Computed values

TaWTiRu (F-43m), on the lattice of TaWMoRu by r²SCAN => average DOS within approximately ±0.2 eV of the Fermi level 0.538 states/eV per atom, ⟨vF⟩ 4.707 10⁵ m/s, VRH shear modulus G 75.65 GPa, isotropic Young's modulus in the Voigt–Reuss–Hill (VRH) scheme 205.0 GPa, elastic stiffness c11 367.0 GPa, elastic stiffness c12 170.4 GPa
Au2AgSn (P-6m2) by r2SCAN+rVV10+SOC => average DOS within approximately ±0.2 eV of the Fermi level 0.464 states/eV per atom, ⟨vF⟩ 7.918 10⁵ m/s
LuZnSn (F-43m), on the lattice of LuAuSn by GGA-PBEsol => lowest zone-centre optic mode frequency (negative when imaginary) 117.7 cm^-1
Ti (Fm-3m), (111) plane strained biaxially by +0.8% by GGA-PBEsol => lattice constant a 4.070 Å, crystal density 4.717 g cm⁻³, mean NN distance 2.864 Å, shortest Ti nearest-neighbour distance 2.864 Å, d_max from Ti to its first coordination shell 2.892 Å, out-of-plane strain ε⊥ for the (111) orientation -0.645 % [experimental value: Ti (fcc, Fm-3m): a = 4.116 Å (film, nanostructure, nanocrystalline, ECR plasma sputtered on NaCl, X-ray and electron diffraction); unstrained Ti (P63/mmc): density = 4540 kg/m³ (at STP)]
Sc2InN3 (I4/mmm), +0.75% biaxial strain in the (001) plane by PET-OMat-S (machine-learned potential) => E_strained − E_unstrained 1.363 meV atom⁻¹, direction-averaged in-plane stress σip (positive for tension) 2.371 GPa
theta-TaN (P-6m2), +1.5% uniaxial strain along [1-100] by GGA-PBEsol => average strain perpendicular to the loading direction -0.306 %
CsCl-type MgLa, uniaxial [001] strain of -2% by PET-OMat-S (machine-learned potential) (remark: without LO-TO splitting) => highest phonon wavenumber at q = 0 (without LO–TO splitting) 194 cm^-1
B2 MgAg (Pm-3m), +2.4% biaxial strain in the (110) plane by GGA-PBE => V/N 19.1 A^3/atom [experimental value: unstrained MgAg (Pm-3m): volume = 17.64 Å³/atom (diffraction)]